Computed values

We ran hybrid DFT (HSE06) on LaPdZnGa₂ in I4̄m2 and found that its E_form is -0.8 eV/atom.
When Pd3Ag in Pmm2 is calculated with DFT (r2SCAN), the density of states within about 0.2 eV of the Fermi energy is 1.292 states/eV per atom and the average Fermi velocity is 2.656 10⁵ m/s.
We ran SevenNet-0 (machine-learned potential) on LiSmS2 in R-3m (+1.12% shear strain between [0001] and [11-20]) and found that its wavenumber of the lowest-lying optical phonon at the Brillouin zone centre (negative if imaginary) is 72.62 cm-1.
When Na₂AcLaSe₄ in P2/m is calculated with hybrid DFT (HSE06), the theoretical smallest valence-to-conduction band gap at the same k-point is 3.049 eV.
When SbSBr in C2/m (at 4 GPa) is calculated with MACE-MPA-0+D3(BJ) (machine-learned potential) (remark: without LO-TO splitting), the top zone-centre optical mode is 331 cm-1.
When RbCeS₂ in R3̄m (uniaxially strained by +2.4% along [11̄00], zero transverse strain) is calculated with DFT-PBEsol, the wavenumber of the lowest-lying optical phonon at the Brillouin zone centre (negative if imaginary) is 65.92 cm-1.
When K₂H₆SiO₆ in R3̄ is calculated with MACE-MPA-0 (machine-learned potential), the E_form is -1.7 eV/atom.
We ran RS-DDH on B₂NP in P4̄m2 (-1.5% equibiaxial strain in (110)) and found that its theoretical smallest valence-to-conduction band gap at the same k-point is 1.947 eV.
When TiS2 in C2/m is calculated with evGW0@r2SCAN, the theoretical energy band gap is 1.0 eV. Experiment gives TiS2 (CdI2 type, P-3m1) a band gap of 0.3 eV (single crystal).
When LiInS₂ in R3̄m is calculated with PBEsol+D3, the electron effective mass is 0.45 m₀.
When SrHfO₃ in Cmcm (+2% equibiaxial strain in (001)) is calculated with hybrid DFT (HSE06), the theoretical smallest valence-to-conduction band gap at the same k-point is 5.637 eV. In experiments on SrHfO3 (Pnma), the band gap is 6.1 eV (film, spectroscopic ellipsometry).
When Zn₂Sb₂O₇ in C2/m is calculated with DFT-PBEsol, the polycrystalline shear wave velocity is 2.248 km s⁻¹ and the Debye temperature derived from elastic moduli is 309.4 K.
We ran MACE-MPA-0 (machine-learned potential) on Sr₆Bi₃IBr₂ in C2/m and found that its wavenumber of the lowest-lying optical phonon at the Brillouin zone centre (negative if imaginary) is 20.17 cm-1.
When Mg2Pb2SnS5 in R3m is calculated with DFT (r2SCAN), the theoretical energy band gap is 0.5 eV.
When GaAl2N3 in P3m1 (at 3 GPa) is calculated with r2SCAN0, the theoretical energy band gap is 5.4 eV. Measurements on GaAl2N3 (alloy, P63mc) find a band gap of 4.87 eV (film, optical transmittance and reflectance).
When Ba₂LaO₃F in P4/nmm is calculated with hybrid DFT (HSE06), the theoretical energy band gap is 3.9 eV.
We ran DFT (LDA) on Rh₂CuSn in P4/mmm and found that its density of states within about 0.2 eV of the Fermi energy is 0.608 states/eV per atom and its average Fermi velocity is 2.811 10⁵ m/s.
We ran DFT (r2SCAN) on HfZrMoAu in F4̄3m and found that its wavenumber of the lowest-lying optical phonon at the Brillouin zone centre (negative if imaginary) is 119.9 cm-1, its λ_e-ph is 0.415 and its electron mean free path (EMFP) at 300 K is 5.194 nm.
When Al₆P₅Sb in P3m1 is calculated with DFT-PBEsol, the C44 is 31.82 GPa, the polycrystalline Poisson's ratio ν (Hill average) is 0.283, the hardness (Vickers, empirical estimate) is 6.064 GPa, the polycrystalline longitudinal sound velocity is 6.891 km s⁻¹, the polycrystalline shear wave velocity is 3.793 km s⁻¹ and the Debye temperature derived from elastic moduli is 451.0 K.
We ran r2SCAN+SOC on Zr2InN in P63/mmc (+0.75% uniaxial strain along [0001]) and found that its V/N is 18 Å3/atom.
We ran r2SCAN+D3(BJ) on rhombohedral As₂Te₃ and found that its wavenumber of the lowest-lying optical phonon at the Brillouin zone centre (negative if imaginary) is 16.68 cm-1.
When WVSe₃Te in P3m1 is calculated with HSE06+D3(BJ), the E_form is -0.6 eV/atom.
We ran DFT-PBEsol on Y₂AuZnSi₂ in P6̄m2 and found that its density is 6.972 g/cm^3, its mean distance to the closest neighbouring atom is 2.633 Å, its lattice constant a is 4.156 Å, its unit-cell parameter c is 7.902 Å and its mean Y-site bond distance (CN = 12) is 3.108 Å.
We ran hybrid DFT (HSE06) on CoNiCuAl₂ in P3m1 (strained +1.5% in shear between [0001] and [11̄00]) and found that its wavenumber of the lowest-lying optical phonon at the Brillouin zone centre (negative if imaginary) is 161.6 cm-1.